Computed values

Calculations on rock-salt NNb with DFT (r2SCAN) yield a volume of 11 Å³/atom. When it is measured, the volume is 10.52 Å³/atom (diffraction).

Calculations on CdAl2GeAs4 (I-4) with r2SCAN+rVV10 yield a volume of 24 Å³/atom.

Calculations on LaTbO3 (Pnma) (no spin) with r2SCAN+U yield a volume of 15 Å³/atom.

Calculations on monoclinic BaBe6P2Si2 (C2/m, #12) with DFT (r2SCAN) yield a volume of 15 Å³/atom.

With r2SCAN+U, we obtain for NbW3O8 (Imm2) a volume of 12 Å³/atom.

With DFT (r2SCAN), we obtain for orthorhombic B3Ba2Ca2ClO9Sr (C222_1, #20) a volume of 15 Å³/atom.

With r2SCAN+rVV10, we obtain for monoclinic Nb2O5Sn (P2_1/c, #14) a volume of 14 Å³/atom.

With r2SCAN+U, we obtain for monoclinic AlMnO5Zr (P2_1/c, #14) a volume of 10 Å³/atom.

With DFT (r2SCAN), we obtain for MnCo2Ga3Ge2 (R-3m) a volume of 15 Å³/atom.

Calculations on tetragonal Ru3Sr5 (I4/mcm, #140) with DFT (r2SCAN) yield a volume of 31 Å³/atom.

With r2SCAN+U+rVV10, we obtain for rhombohedral Cr2O11Ru2 (R32, #155) a volume of 13 Å³/atom.

Calculations on cubic CdLu2O4 (Fd-3m, #227) with DFT (r2SCAN) yield a volume of 15 Å³/atom.

Calculations on orthorhombic Co2IrMn (Pmmm, #47) with DFT (r2SCAN) yield a volume of 12 Å³/atom.

With r2SCAN+rVV10, we obtain for trigonal O6Sc2SnTi (P-31c, #163) a volume of 16 Å³/atom.

With DFT (r2SCAN), we obtain for monoclinic Cu3O4Zn (Cm, #8) a volume of 11 Å³/atom.

With DFT (r2SCAN), we obtain for orthorhombic SiTi4 (Pbcm, #57) a volume of 17 Å³/atom.

With DFT (r2SCAN), we obtain for monoclinic O7P2Si (C2/c, #15) (no spin) a volume of 10 Å³/atom. In the lab, O7P2Si (P21/c) shows a volume of 10.88 Å³/atom (diffraction).

With r2SCAN+rVV10, we obtain for hexagonal AsIrS3 (P6_3mc, #186) a volume of 18 Å³/atom.

Calculations on monoclinic OSZn2 (P2_1, #4) with r2SCAN+rVV10 yield a volume of 16 Å³/atom.

With r2SCAN+rVV10, we obtain for tetragonal AuCuGeSe3 (P-4, #81) a volume of 22 Å³/atom.

Calculations on trigonal As2SeY2Zn (P3m1, #156) with r2SCAN+rVV10 yield a volume of 24 Å³/atom.

Calculations on hexagonal As3Ni4Sb (P-6m2, #187) with DFT (r2SCAN) yield a volume of 15 Å³/atom.

Calculations on hexagonal Hg2La (P6/mmm, #191) with DFT (r2SCAN) yield a volume of 27 Å³/atom. Experimentally, it has a volume of 25.83 Å³/atom (diffraction).

With r2SCAN+rVV10, we obtain for NbCrP3 (C2/m) a volume of 14 Å³/atom.

Calculations on orthorhombic Cu7Sn (Pmmn, #59) (no spin) with DFT (r2SCAN) yield a volume of 13 Å³/atom.

Calculations on orthorhombic CuNiSi2V2 (Pmc2_1, #26) with DFT (r2SCAN) yield a volume of 12 Å³/atom.

Calculations on monoclinic O5Ta2 (C2/m, #12) with DFT (r2SCAN) yield a volume of 14 Å³/atom. Measurements on O5Ta2 (Pmmm) find a volume of 12.73 Å³/atom (diffraction).

With r2SCAN+U, we obtain for trigonal Fe6GaIn3MnO18Ti (P312, #149) a volume of 11 Å³/atom.

With r2SCAN+rVV10, we obtain for YCu3Sb3 (P4/nmm) a volume of 20 Å³/atom.

Calculations on tetragonal B2Fe5Sb (I4/mcm, #140) with DFT (r2SCAN) yield a volume of 12 Å³/atom.

Calculations on monoclinic CaCuMnSe4Zn (Pm, #6) with DFT (r2SCAN) yield a volume of 23 Å³/atom.

Calculations on rhombohedral Cl3CuSn (R-3c, #167) with rev-vdW-DF2 yield a volume of 27 Å³/atom.